First-principles data

hexagonal Pb₃CoSc₃Ge₂ (P-62m) by DFT-PBEsol -> calculated band gap 0.00 eV
monoclinic MoLi₂Na₂O₄ (C2/m) by hybrid DFT (HSE06) (remark: doubtful) -> calculated band gap 1.43 eV
trigonal Ni₂PtCoSi₅ (P3m1) by HSEsol -> calculated band gap 0.00 eV
Sn5S2SeTe2 (I4mm) by hybrid DFT (HSE06) -> calculated band gap 0.37 eV
tetragonal SnZn₈ (I4/mmm) by DFT (r2SCAN) -> calculated band gap 0.00 eV
Ru2CoPt4Cu (P4/mmm) by PBEsol+SOC -> calculated band gap 0.00 eV
trigonal Al₂Ga₄PSb₅ (P3m1) by hybrid DFT (HSE06) -> calculated band gap 0.46 eV
monoclinic SnSr₂H₈ (C2/m) by hybrid DFT (HSE06) -> calculated band gap 3.19 eV
orthorhombic Cu₆AgNi (Pmm2) by DFT (r2SCAN) -> calculated band gap 0.00 eV
hexagonal VTi₃C₂P₂ (P-6m2), P-6m2 configuration, 20% heteroatomic pairs by rev-vdW-DF2 -> calculated band gap 0.00 eV
CsBiSSe (R3m), -0.8% biaxial strain in the (0001) plane by DFT (LDA) -> calculated band gap 1.18 eV
monoclinic ZnSb₂O₆ (zinc antimonate) (C2), lattice fixed to that of ZnV₂O₆ by hybrid DFT (HSE06) (remark: doubtful: the cells may differ in a second way, such as a distortion that only some of them made, so their differences needn't come from the stated change) -> calculated band gap 1.94 eV; vs lab value: unstrained ZnSb2O6 (P42/mnm): band gap = 3.35 eV (powder, UV-vis diffuse reflectance)
orthorhombic Mo₂Ag₃CuTe₈ (F222), (010)-plane biaxial strain: +2% by CAM-B3LYP -> calculated band gap 2.91 eV
Ga2S2Se (R-3m), on the lattice of Sc2S2Se by HSE06+D3(BJ) -> calculated band gap 0.56 eV
monoclinic Si₂H₂Cl₄ (P2₁/c), under 4 GPa pressure by DFT (r2SCAN) -> calculated band gap 4.79 eV
trigonal PbMg₂Cl₆ (P-31m) by TM -> calculated band gap 4.36 eV
monoclinic C₆H₆S₆ (P2₁/c), ε = +2.4% along [010], all other strain components zero by r2SCANh (remark: doubtful: a control may not isolate what it is meant to, or may not be quite as described) -> calculated band gap 3.39 eV
hexagonal InKRbP (P6₃mc), lattice fixed to that of RbKNaP by sX-LDA -> calculated band gap 0.35 eV
BaSrAg2O8 (P1) by MN15 -> calculated band gap 4.10 eV
tetragonal VHfSi (P4/nmm) by DFT (LDA) -> calculated band gap 0.00 eV
tetragonal Cu₂Ag₂Co (I4/mmm), under biaxial strain of +2% in the (001) plane, other dimensions fixed by hybrid DFT (HSE06) -> calculated band gap 0.00 eV
WVPd4 (P4/mmm) by SCAN -> calculated band gap 0.00 eV
monoclinic C₁₀H₄Br₂N₄S₄ (P2₁/c) by HSE06+D3(BJ) -> calculated band gap 1.95 eV
monoclinic C₂H₆Hg (P2₁/c), lattice fixed to that of C₂H₆Zn by optB88-vdW -> calculated band gap 4.13 eV